Calculated properties

SG4 gives monoclinic ZrCo3Ge2Si2 (Pm) a mean atomic volume of 13.4 Å^3/atom.

MACE-MPA-0+D3(BJ) (machine-learned potential) gives Si2H8N2 (P21/c) a mean atomic volume of 10.5 Å^3/atom.

HSE06+D3 gives rhombohedral Bi3SbS2Te4 (R3m) (biaxially strained by -1.2% in the (0001) plane) a mean atomic volume of 30.6 Å^3/atom.

r2SCAN+D3(BJ)-ATM gives hexaiodobenzene (C6I6) (biaxially strained by -2.25% in the (001) plane) a mean atomic volume of 24.8 Å^3/atom. In experiments on unstrained C6I6 (P21/c), the volume is 25.07 Å³/atom (100 K, diffraction).

DFT-PBEsol predicts that monoclinic ZrHf2GeO8 (Cm) has a mean atomic volume of 13.1 Å^3/atom.

WC predicts that cubic BeZrIrAl (F-43m) has a mean atomic volume of 14.8 Å^3/atom.

DFT-PBEsol predicts that triclinic AuBiS (P1) has a mean atomic volume of 25.8 Å^3/atom.

DFT-PBEsol predicts that tetragonal CaRh2Sn7 (I4/mmm) has a mean atomic volume of 22.8 Å^3/atom.

DFT-PBEsol gives hexagonal TiW2AlC2 (P63/mmc) (biaxially strained by +3% in the (0001) plane) a mean atomic volume of 12.4 Å^3/atom.

DFT-HSE06 predicts that tetragonal V3Ta2Al (P4/mmm) has a mean atomic volume of 15.2 Å^3/atom.

DFT-PBEsol predicts that cubic Ru2Si3Ge (Pn-3m) has a mean atomic volume of 15.4 Å^3/atom.

r2SCAN+D3(BJ) predicts that trigonal Sn3Pt2S10 (P-3m1) has a mean atomic volume of 21.1 Å^3/atom.